Computed values

When Bi (R-3m) is measured, the volume is 34.99 Å³/atom (4 K, diffraction). MACE-MPA-0 (machine-learned potential) gives rhombohedral bismuth an average volume per atom of 37.0 Å³ per atom.

MACE-MPA-0 (machine-learned potential) gives ScAlGa₂O₆ (R3, No. 146) an average volume per atom of 10.1 Å³ per atom.

As measured, VO2 (P42/mnm) has a volume of 9.77 Å³/atom (diffraction). DFT (PBEsol) gives rutile vanadium dioxide (P4₂/mnm, No. 136) an average volume per atom of 9.7 Å³ per atom.

MACE-MPA-0 (machine-learned potential) predicts that Ag₂Cr₃Se₄S₂Te (P3, No. 143) has an average volume per atom of 19.3 Å³ per atom.

DFT (r2SCAN) gives RuNiSi₂ (Pmn2₁, No. 31) an average volume per atom of 12.7 Å³ per atom.

PET-OMat-S+D3(BJ) (machine-learned potential) gives BiSbSe₃ (Cc, No. 9) an average volume per atom of 26.9 Å³ per atom.

EAM (force field) predicts that Fe₅Ni (Cmmm, No. 65) has an average volume per atom of 11.7 Å³ per atom.

PET-OMat-S (machine-learned potential) gives Sc₃GaAl₄N₈ (R3̄m, No. 166) an average volume per atom of 9.8 Å³ per atom.